PBE gives TiZrO4 (#65) a ΔH_f of -3.19 eV/atom. In the lab, TiZrO4 (alloy, Pbcn) shows a formation enthalpy of -2024 kJ/mol (298.15 K, oxide-melt solution calorimetry).

PBEsol gives MgCd3Te4 (#8) (+1.2% (010) biaxial strain) a strain energy per atom of 1.677 meV/atom and an average in-plane stress (σ_xx + σ_yy)/2 (tensile > 0) of 0.732 GPa.

GW (G₀W₀@PBE) gives Be2YN2Cl (P-6m2) (+1.6% biaxial strain in the (0001) plane, other dimensions held) a calculated band gap of 2.63 eV.

HSE06@PBE predicts that 8H-silicon carbide (#186) (+1.5% (10-10) biaxial strain) has a calculated minimum direct band gap of 3.852 eV. When unstrained SiC (3C, F-43m) is measured, the smallest direct gap is 6.0 eV (298 K).

revPBE+D3(BJ) predicts that Cd2BeSeTe2 (#156) has a V/N of 27.4 Å³/atom.

PBE predicts that Sr2MnO4 (I4/mmm) (+0.8% biaxial strain in the (001) plane) has a magnetic moment of 0.00 μ_B/atom.

PBEsol gives HfTi3O8 (#8) (-3.6% (001) biaxial strain) (remark: doubtful) a m_e* of 2.25 m₀.

PET-OMat-S (machine-learned potential) gives Sc2FeAl3 (#166) a ΔH_f of -0.46 eV/atom.

PBE+U gives K3NiF5 (#127) a largest atomic spin magnetic moment of 1.780 μB.

MACE-MPA-0 (machine-learned potential) gives MgAgAs-type ErNiSb (-0.75% (001) biaxial strain) a strain energy per atom of 1.613 meV/atom and an average in-plane stress (σ_xx + σ_yy)/2 (tensile > 0) of -1.653 GPa.

PBE predicts that Y2LuScO6 (#156) (ordered P3m1 structure with 40% unlike-atom pairs) has a V/N of 12.9 Å³/atom.

PBEsol predicts that HgZnSeTe (P3m1) has a ΔH_f of -0.32 eV/atom.

SCAN predicts that Sn2GePb (Pmm2) has a calculated band gap of 0.00 eV.

PBEsol gives SrYCo4C4 (#22) (in the SrYIr4C4 lattice) a DOS within ~0.2 eV of E_F of 0.831 states/eV per atom.

PBEsol gives In2TeS (#166) (P = 4 GPa) a (V − V_0)/V_0 of -5.904 %.

PET-OMAD-S (machine-learned potential) gives Ga3V3N8 (#174) a Hill-averaged shear modulus G_H of 41.38 GPa, a Young's modulus (Voigt–Reuss–Hill average) of 114.1 GPa, a C11 of 208.5 GPa, a C12 of 135.8 GPa, a C13 of 113.4 GPa and a C33 of 276.7 GPa.

PBEsol predicts that Cd2SnGeO6 (#146) has a V/N of 11.3 Å³/atom.

PBE gives NbVO5 (#8) (-3.6% (001) biaxial strain) (remark: doubtful) an orientationally averaged effective hole mass (harmonic average) of 1.914 m₀.

GFN1-xTB (tight binding) gives In2PAs (F-43m) (remark: without LO-TO splitting) a highest-frequency Γ mode without LO–TO splitting of 327 1/cm.

MACE-MPA-0 (machine-learned potential) gives PbBeS2 (#160) a ΔH_f of -0.52 eV/atom.

r²SCAN+D3(BJ) gives Cd3ZnS2Se2 (#35) a ΔH_f of -0.81 eV/atom.

PET-MAD-S 1.6 (machine-learned potential) predicts that MoGeSi (Pnma) has a V/N of 14.8 Å³/atom.

HSE06 predicts that Ca2SnGeF8 (#99) (P = 4 GPa) has a calculated band gap of 4.48 eV.

PBEsol gives Ge2STe (#8) (-1% (100) biaxial strain) (remark: doubtful) a m_e* of 0.18 m₀.